Computed values

Compound  Space group  Method  Remark  B/G  v$_l$ [km/s]  Transverse sound velocity [km/s]  Average acoustic velocity [km/s]  θ$_{Debye}$ [K]  Amorphous limit of the lattice thermal conductivity [W/(m·K)]  experiment
ordered TiIn$_{0.75}$Al$_{0.25}$  P4/mmm, tetragonal  r2SCAN  metallic, and in good metals electrons carry most of the heat  1.59  5.43  3.18  3.53  398  0.94  -
AgAl$_5$Te$_8$  C2, monoclinic  r2SCAN+rVV10  -  1.83  3.56  2.00  2.23  211  0.43  -
S$_4$SiTe$_4$V$_4$  F$\bar{4}$3m, cubic  r2SCAN  -  1.35  4.18  2.55  2.82  293  0.63  -
C$_2$CaRu$_2$  I4/mmm, tetragonal  r2SCAN  metallic, and in good metals electrons carry most of the heat  2.23  5.50  2.91  3.26  400  1.1  -
SrSc4Cu5  P4/mmm  r2SCAN  metallic, and in good metals electrons carry most of the heat  2.17  4.86  2.59  2.90  327  0.80  -
Mo$_5$Nb$_2$V$_5$  C2/m, monoclinic  r2SCAN  metallic, and in good metals electrons carry most of the heat  3.39  5.90  2.71  3.06  369  1.0  -
LuTa3O9  P21/m  r2SCAN  -  1.67  5.53  3.19  3.54  459  1.3  -
Ag$_2$HgI$_4$  I$\bar{4}$, tetragonal  r2SCAN+rVV10  -  3.66  2.12  0.95  1.07  96  0.20  Debye temperature = 82 K (from elastic constants, longitudinal and transverse sound velocities)